Crystal, Space group, System, expt., Theory, Remark, Result
Tl2O, -, "2D slab, two layers, parallel, Tl over Tl", -, HSE06@PBE, -, calculated electronic band gap 1.12 eV
CdCl2, -, sheet, -, HSE03, -, ionization energy 8.78 eV
tetragonal PbSnF2I2, "P4mm, tetragonal", -, -, rev-vdW-DF2, -, ΔH_f -1.65 eV/atom
orthorhombic RbO, "Immm, orthorhombic", -, formation enthalpy -472 kJ/mol for Rb2O2 (298 K), PBEsol, -, ΔH_f -1.09 eV/atom
tetragonal NaAgCl2, "P4/mmm, tetragonal", 1 + 1 superlattice, -, PBEsol, -, static dielectric constant ε_0 9.7
trigonal CaMg2Sb2, "P-3m1, trigonal", -, volume 28.51 Å³/atom (diffraction), PBE, -, volume 28.7 Å³ per atom
cubic LaAlO3, "Pm-3m, cubic", -, La2Al2O6 (R-3c): formation enthalpy -3588 kJ/mol (298 K), MACE-MPA-0 (machine-learned potential), -, ΔH_f -3.46 eV/atom
Bi2S3, -, "sheet, two layers, parallel, S over a deeper S", -, HSE06@PBE, -, ionization energy 6.39 eV
trigonal Nb2TiMoN4, "P-3m1, trigonal", 2 + 2 superlattice, -, PBEsol, -, volume 10.2 Å³ per atom
trigonal LaLuY2O6, "P3m1, trigonal", 1 + 1 superlattice, -, PBE, -, density 6.877 g/cm3; mean nearest-neighbour (NN) spacing 2.305 Å; cell length a 3.718 Å; lattice constant c 11.86 Å; avg. distance from La to its 7 NNs 2.486 Å; avg. distance from Lu to its 7 NNs 2.359 Å
monoclinic RuPtNi2Si4, "Pm, monoclinic", -, -, revPBE, -, ΔH_f -0.53 eV/atom
VS2, -, "2D slab, two layers, turned 180°, S over a hollow", -, PBEsol, -, net magnetic moment μ 0.26 Bohr magnetons per atom
TaNbC2, P-6m2, -, -, MACE-MPA-0 (machine-learned potential), -, isotropic shear modulus μ (Hill approximation) 77.40 GPa; Young's modulus E in the Hill approximation 212.9 GPa; second-order elastic constant C11 392.3 GPa; second-order elastic constant C12 328.1 GPa; second-order elastic constant C13 146.2 GPa; second-order elastic constant C33 536.9 GPa
ScSbTe3, -, "2D slab, two layers, parallel, Te over Sb", -, r2SCAN+D3(BJ), doubtful, electron affinity (EA) 3.44 eV
Y2MnNiCo2, Pmna, 2 + 2 superlattice, -, PBEsol, -, net magnetic moment μ 0.35 Bohr magnetons per atom
tetragonal FePdNi2, "P4/mmm, tetragonal", -, -, MACE-MPA-0 (machine-learned potential), -, bulk modulus K 186 GPa
BN, -, 2D slab, -, r2SCAN+rVV10, -, ionization energy 6.04 eV
orthorhombic ordered GaP0.75As0.25, "Amm2, orthorhombic", -, -, PBE, -, ΔH_f -0.40 eV/atom
orthorhombic In3AlPNSb2, "Pmm2, orthorhombic", 1 + 1 superlattice, -, PET-OMAD-S (machine-learned potential), -, bulk modulus K 63 GPa
orthorhombic ordered In0.5Ga0.5P, "Pca21, orthorhombic", 2 + 2 superlattice, -, PBE, -, avg. distance from Ga to its 4 NNs 2.399 Å
monoclinic Mg2Zn2S2SeTe, "Pm, monoclinic", 1 + 1 superlattice, -, PET-MAD-S 1.6 (machine-learned potential), -, Debye temperature Θ_D from the average sound velocity 279.8 K
tetragonal MoGeSi, "I4mm, tetragonal", -, -, LDA, -, ΔH_f -0.36 eV/atom
zinc-blende AlP, "F-43m, cubic", -, -, WC, -, isotropic shear modulus μ (Hill approximation) 45.50 GPa; Young's modulus E in the Hill approximation 115.7 GPa; second-order elastic constant C11 125.2 GPa; second-order elastic constant C12 63.59 GPa; second-order elastic constant C44 59.07 GPa; Poisson's ratio (Hill) 0.271
Mg3Zn3SSe5, Cm, 2 + 2 superlattice, -, r²SCAN, -, density 4.044 g/cm3; mean nearest-neighbour (NN) spacing 2.448 Å; cell length a 7.034 Å; unit-cell edge length b 12.19 Å; lattice constant c 13.54 Å; conventional unit-cell parameter β 99.97 °